Calculated properties

## Ti2Cl3I3 (Amm2)
PBE+D3(BJ) results
formation energy: -1.4 eV per atom

## AlPO4 (I-4), -1.5% (001) biaxial strain
MACE-MPA-0 (machine-learned potential) results
remark: without LO-TO splitting
highest zone-center phonon: 1077 cm⁻¹

## Li7SbO6 (R3)
RPBE results
calculated smallest direct gap: 4.015 eV

## RbErFeSe3 (Cmcm)
PBE results
volume: 29 Å³ per atom

## Ba2ZrNbO6 (P4/mmm)
MACE-MPA-0 (machine-learned potential) results
elastic constant C44: 63.70 GPa
Poisson's ratio (Hill average): 0.283
longitudinal speed of sound in a polycrystal: 6.403 km/s
transverse speed of sound in a polycrystal: 3.525 km/s
elastic Debye temperature: 475.7 K

## tantalum carbide TaC (P63mc), lattice parameters set to TaN values
PBEsol results
density of states within about 0.2 eV of the Fermi level: 0.755 states/eV per atom
mean Fermi velocity: 3.862 10⁵ m/s

## rhombohedral Sb, [11-20] axis strained uniaxially by +1%
PBEsol results
volume: 30 Å³ per atom
measured: unstrained Sb (R-3m): volume = 30.21 Å³/atom (299 K, diffraction)

## Sn2Ge2SeTe3 (Cm), +1.5% axial strain along [001] at fixed cross-section
GLLB-SC results
hole mass (harmonic mean over directions): 0.341 m_e

## manganese iron chromium sulfide MnFeCr4S8 (F-43m)
PBE results
remark: not the ground state
magnetic moment: 1.4 μB per atom

## HfVCN (R3m), -1% (0001) biaxial strain
PBEsol results
strain normal to the (0001) plane: 0.663 %

## indium aluminum nitride In3AlN4 (R3m)
CHGNet 0.3.0+D3(BJ) (machine-learned potential) results
volume: 14 Å³ per atom

## B33 HfPt (Cmcm)
r2SCAN results
density of states within about 0.2 eV of the Fermi level: 0.428 states/eV per atom
mean Fermi velocity: 4.473 10⁵ m/s
melting point: 2238 K